First-principles data

Calculations on a neutral Sc vacancy (14-fold site) in Sc3PdO in Cmcm (30-atom cell, from the pure elements) with MACE-MPA-0 (machine-learned potential) yield an E_form of 1.83 eV. Calculations on a sheet of VSe2 in P-6m2 (1 layer) with r2SCAN+SOC yield a magnetic moment per atom of 0.33 μ_B/atom. With r2SCAN+SOC, we obtain for In5PAsSb3 in Imm2 (remark: doubtful: it includes the strain energy of another functional's geometry) a heat of formation of -0.26 eV/atom. Calculations on Si substituting for As (9-fold site) in SrRh6As4 in P-6m2 (1 in 12) with rev-vdW-DF2 yield an electronic DOS in a window of about ±0.4 eV centered on the Fermi energy of 0.481 states/eV per atom. With PBEsol, we obtain for the (100) facet of Pb1 Se1 Sn4 Te4 in I4/mmm, No. 139 (8.8 Å thick layer) a VBM depth below vacuum of 4.38 eV. With PBEsol, we obtain for Nb substituting for Ti in Ti2FePd9 in P4/mmm (1 in 8) a substitutional energy of 0.80 eV. Calculations on the (110) surface of monoclinic ZrO2 in P21/c (10.9 Å film) with r2SCAN yield a theoretical band gap E_g of 4.24 eV. In the lab, bulk ZrO2 (P21/c) shows a band gap of 5.5 eV. With HSE06, we obtain for hexagonal Be3N2 a theoretical E_g (direct) of 6.192 eV. In experiments on Be3N2 (Ia-3), the band gap is 3.8 eV (film, ellipsometry). Calculations on Al1 Cu2 Sc3 in P4/mmm, No. 123 with WC yield an electronic DOS in a window of about ±0.2 eV centered on the Fermi energy of 0.679 states/eV per atom. Calculations on the (010) facet of La4 N2 O3 in C2/m, No. 12 (5.5 Å thick layer) with HSE06 yield an E_surf of 1.19 J m⁻². Calculations on the (110) facet of Al3 Co1 Ir1 Rh1 in P4mm, No. 99 (6.2 Å thick layer) with r2SCAN+rVV10 yield a theoretical band gap E_g of 0.00 eV. Calculations on a Zr substitutional on Bi (Zr_Bi) in Bi1 S4 Tl2 Y1 in P2/m, No. 10 (substituted fraction x = 1/4) with r2SCAN yield an a-axis lattice constant of 6.943 angstrom, a unit-cell parameter b of 4.007 angstrom, a lattice constant c of 7.944 angstrom, an avg. dopant–NN distance (6 neighbors) of 2.606 angstrom and a volumetric strain based on volume per atom of -1.293 %. With r2SCAN, we obtain for a neutral Ti vacancy (V_Ti) in Fe2 Ir1 Ti1 in F-43m, No. 216 (32-site supercell, all Δμ = 0 relative to the elemental phases) (remark: doubtful: it includes the strain energy of another functional's geometry) an E_form of 3.18 eV. Calculations on the (100) facet of ordered Mg0.5Hg0.5S in Pna2_1, No. 33 (10.6 Å thick layer) with TASK yield a theoretical band gap E_g of 2.80 eV. Calculations on the (110) facet of Ag1 Zn1 Zr4 in P4/mmm, No. 123 (9.2 Å thick layer) with r2SCAN yield an E_surf of 1.78 J m⁻². With PBEsol, we obtain for a (110) film of La3Zn2Al (about 13 Å thick, with Ga for the outermost Al) a nearest-neighbor distance averaged over all atoms of 3.130 angstrom, a separation of the outermost nuclei along the surface normal of 10.40 angstrom and a shortest interatomic distance between a substituted site and the remainder of the film of 3.171 angstrom. Calculations on a sheet of WTe2 in P-6m2 (2 layers) with LDA+SOC yield a VBM depth below vacuum of 4.74 eV. With r2SCAN+rVV10, we obtain for the (110) facet of Pd1 Rh8 in I4/mmm, No. 139 (11.4 Å thick layer) an electronic DOS in a window of about ±0.2 eV centered on the Fermi energy of 1.524 states/eV per atom. With r2SCAN, we obtain for the (110) facet of Fe2 Mo1 Pt3 in P4/mmm, No. 123 (3.8 Å thick layer) an E_surf of 2.33 J m⁻². With HSE06+D3(BJ), we obtain for a neutral S vacancy (V_S) in Hf1 S1 Se3 Ta1 in P3m1, No. 156 (supercell of 24 atoms) an electronic DOS in a window of about ±0.4 eV centered on the Fermi energy of 0.154 states/eV per atom. With mBEEF, we obtain for O3 Pt1 Se1 in P2_1/m, No. 11 an electron effective mass of 1.57 m0. Calculations on a 2D sheet of Bi1 Sb1 Se1 Te2 with HSE06@PBE yield a VBM depth below vacuum of 5.55 eV. With HSE06, we obtain for the (100) facet of ordered CdS0.6Se0.2Te0.2 in Imm2, No. 44 (8.5 Å thick layer) an E_surf of 0.31 J m⁻². With MACE-MPA-0 (machine-learned potential), we obtain for BaSr3Cu2As2O2 in Pm a heat of formation of -1.47 eV/atom. Calculations on Mo1 Se1 Te1 in P6_3mc, No. 186 with r2SCAN+D3(BJ) yield an a-axis lattice constant of 3.418 angstrom, a lattice constant c of 13.50 angstrom, a ρ_calc of 7.357 g/cm^3, a nearest-neighbor distance averaged over all atoms of 2.597 angstrom and an average interlayer spacing of 6.750 angstrom. Calculations on a Sn substitutional on Pb (Sn_Pb) in La5 Pb3 Sb1 in P6_3/mcm, No. 193 (16.7% Sn doping) with r2SCAN yield an a-axis lattice constant of 9.843 angstrom, a lattice constant c of 7.328 angstrom, an avg. dopant–NN distance (13 neighbors) of 3.778 angstrom and a volumetric strain based on volume per atom of -0.387 %. With r2SCAN, we obtain for the (001) facet of Hf2 Ir1 Pd1 in Cmcm, No. 63 (8.6 Å thick layer) an electronic DOS in a window of about ±0.2 eV centered on the Fermi energy of 0.642 states/eV per atom. Calculations on an O substitutional on N (O_N) (next to 2 In, 3 Sc and 1 Y) in In1 N6 Sc2 Y3 in Cm, No. 8 (substituted fraction x = 1/12) with r2SCAN+D3(BJ) yield a substitutional energy of -2.74 eV. With r2SCAN+D3(BJ), we obtain for an Al substitutional on Ga (Al_Ga) (site 3 of 7) in ordered In0.125Ga0.875Te0.375Se0.625 in P3m1, No. 156 (substituted fraction x = 1/21) a substitutional energy of -0.06 eV. Calculations on Al4 Co2 Cu1 in I4/mmm, No. 139 with PBEsol+DMFT yield a maximum dynamically screened moment of a d shell in the paramagnetic state of 0.275 μ_B, a largest instantaneous d-electron local moment of 1.370 μ_B and a quasiparticle mass renormalization of 1.403. With PBEsol, we obtain for a neutral Se vacancy (V_Se) (next to 2 Cr and 1 Hf) in Cr3 Ga1 Hf1 Se8 in R3m, No. 160 (supercell of 26 atoms) (remark: doubtful: the moment doesn't fit the electron count, so bands are partly filled on this k-mesh) an electronic DOS in a window of about ±0.4 eV centered on the Fermi energy of 0.275 states/eV per atom, an electron spin polarization in an energy window around E_F of 9.24 %, a total spin magnetic moment of the cell of 18.64 μ_B and a largest atomic spin magnetic moment of 3.123 μ_B. Calculations on the (110) facet of Sn1 Ti2 V1 in P4/mmm, No. 123 (4.7 Å thick layer) with HSE03 (remark: doubtful: it includes the strain energy of another functional's geometry) yield an E_surf of 1.17 J m⁻².